Simulation summary

[r2SCAN+U] rhombohedral VWF6 [R-3]: V/N = 13.6 Å3/atom
[r2SCAN] rhombohedral BaHgO2 [R-3m]: V/N = 23.8 Å3/atom [experiment: BaHgO2 (P6322): volume 20.59 Å³/atom (diffraction)]
[r2SCAN+rVV10] orthorhombic MnZn2As2 [Pmmn]: V/N = 19.8 Å3/atom
[PBE] tetragonal Hf5Ir13Cu2 [P4/mmm]: V/N = 15.5 Å3/atom
[r2SCAN] monoclinic Na2B4O7 [C2]: V/N = 10.9 Å3/atom [experiment: Na2B4O7 (P-1): volume 10.13 Å³/atom (diffraction)]
[r2SCAN+rVV10] tetragonal BaIn2Te4 [I422]: V/N = 37.4 Å3/atom
[r2SCAN+rVV10] tetragonal NaGdRe4O16·4H2O [P-4n2]: V/N = 12.5 Å3/atom [experiment: volume 13.13 Å³/atom (diffraction)]
[r2SCAN+U] Pb2Fe3O6Br [P-1]: V/N = 17.4 Å3/atom
[HSE06] Dy2CoTcO6 [P21/c]: V/N = 11.6 Å3/atom
[r2SCAN+rVV10] triclinic LiBi2O5(OH) [P1]: V/N = 12.5 Å3/atom
[r2SCAN+rVV10] rhombohedral La2O2Br [R-3m]: V/N = 23.9 Å3/atom
[r2SCAN+U] Rb2CoCl2F4 [I4/mmm]: V/N = 19.5 Å3/atom
[r2SCAN] hexagonal HfCoGa [P-62m]: V/N = 15.1 Å3/atom
[r2SCAN+D4] trigonal Li2Pt(OH)6 [P-3]: V/N = 7.3 Å3/atom
[r2SCAN] monoclinic CaTiSiO5 [C2/c]: V/N = 11.5 Å3/atom [experiment: volume 11.45 Å³/atom (diffraction)]
[r2SCAN] Na3Ba2V2Se8 [P2]: V/N = 30.1 Å3/atom